Computed values

- FeCoNi<sub>2</sub> (P4/mmm): AM05 net magnetization 1.4 μ_B/atom
- ScCo<sub>2</sub>Sn (Fm-3m), P = 20 GPa: HSE06 net magnetization 0.3 μ_B/atom; vs measured: ScCo2Sn (Fm-3m) at ambient pressure: saturation moment per atom 0.255 μB (at 4.2 or 5 K)
- Heusler GdCu<sub>2</sub>In: HSE06 net magnetization 1.8 μ_B/atom
- Fe<sub>2</sub>Co (Fd-3m): r2SCAN net magnetization 2.4 μ_B/atom
- D019 Fe<sub>3</sub>Ga, +1.6% biaxial strain parallel to (10-10): WC net magnetization 1.6 μ_B/atom
- MnAl (P4/mmm), at 5 GPa: HISS net magnetization 1.9 μ_B/atom
- VMnIrNi (Pmmm): r²SCAN-L (remark: doubtful) net magnetization 0.5 μ_B/atom
- YCr<sub>2</sub>SiP (I4mm): PBEsol (remark: not the ground state) net magnetization 0.4 μ_B/atom
- NiPt2Rh (P4/mmm): PBEsol net magnetization 0.3 μ_B/atom
- CrSe2 (Cmcm): r²SCAN+rVV10 net magnetization 0.0 μ_B/atom
- L21 TiCo<sub>2</sub>Al, +2% axial strain along [110] at fixed cross-section: LDA net magnetization 0.2 μ_B/atom; vs measured: unstrained TiCo2Al (Fm-3m): net moment 0.185 μB/atom
- Mg<sub>2</sub>Sc<sub>2</sub>MoWO<sub>8</sub> (C2/m): PBEsol (remark: not the ground state) net magnetization 0.0 μ_B/atom